Task: estimate the PET-OMat-S (machine-learned potential) result for Ti₂VWMn₄ in R3̄m, No. 166.
Answer: C44 119.5 GPa, ν_VRH 0.303, aggregate compressional wave velocity VP 6.141 km s⁻¹, polycrystalline transverse sound velocity 3.264 km s⁻¹ and θD from elastic constants 463.1 K

Task: estimate the DFT (PBE) result for Ca₃P₂As₄I₄ in P3m1, No. 156.
Answer: D(E) averaged from about 0.4 eV below to about 0.4 eV above EF 0.610 states/eV per atom

Q: What does DFT (PBEsol) give for PdNi₃Sn₄ in Pm, No. 6 (+3% biaxial strain in the (100) plane)?
A: The longest Sn–X distance (X = first-shell neighbor) is 2.778 Å and the strain component in the direction normal to (100) is -4.543 %.

Q: What does rev-vdW-DF2 give for PbSi5C5Sn in P3m1 (+1.6% biaxial strain in the (0001) plane)?
A: The D(E) averaged from about 0.4 eV below to about 0.4 eV above EF is 0.139 states/eV per atom, the strain energy per atom is 9.129 meV atom⁻¹ and the average in-plane normal stress (+ tensile, − compressive) is 6.511 GPa.

Q: What does DFT (PBE) give for CdZnSe2 in P-4m2?
A: The calculated minimum direct energy gap is 0.861 eV.
When CdZnSe2 (alloy, F-43m) is measured, the band gap is 2.1 eV (experimental value quoted from Adachi's 2009 compilation).

Task: estimate the DFT (LDA) result for NiO in P4₂/mmc, No. 131 (+1% uniaxial strain along [100]).
Answer: volume per atom 9.3 Å³ per atom
When unstrained NiO (Fm-3m) is measured, the volume is 9.12 Å³/atom (diffraction).

Q: What does DFT (PBEsol) give for LaYO₃ in P3m1, No. 156 (+3% uniaxial strain along [11-20])?
A: The avg. transverse strain εT is -1.136 %.

Task: estimate the DFT (LDA) result for CdMnS₂ in Cm, No. 8.
Answer: largest local magnetic moment (spin contribution) 4.469 μ_B

Task: estimate the DFT (r2SCAN) result for ordered Na₀.₅Li₀.₅TaO₃ in R3, No. 146 (remark: doubtful: it includes the strain energy of another functional's geometry).
Answer: E_form -2.93 eV per atom

Task: estimate the rSCAN result for Sr2GaSbO6 in Fm-3m (+1% biaxial strain in the (110) plane).
Answer: calculated minimum direct energy gap 1.564 eV

Task: estimate the DFT (PBEsol) result for Na4BaS2Br2 in P4/mmm (remark: without LO-TO splitting).
Answer: top zone-centre optical mode 306 1/cm

Q: What does DFT (PBEsol) give for ZrTaNb₂N₄ in P6̄m2, No. 187?
A: The E_form is -1.47 eV per atom.

Q: What does PBEsol+D3(BJ) give for ordered In₁.₅Ga₀.₅S₃ in R3, No. 146?
A: The calculated energy gap is 0.30 eV.

Q: What does PBE0 give for BP in R3̄m, No. 166?
A: The calculated minimum direct energy gap is 4.031 eV.
When BP (F-43m) is measured, the smallest direct gap is 4.25 eV (film, photo- and electroreflectance).

Task: estimate the DFT (r2SCAN) result for Ba₂CoIn₂O₆ in Cm, No. 8.
Answer: largest local magnetic moment (spin contribution) 2.460 μ_B

Q: What does DFT (LDA) give for InAl2GaS6 in R3 (+3.6% biaxial strain in the (11-20) plane, other dimensions held)?
A: The electron effective mass m* is 0.12 m0.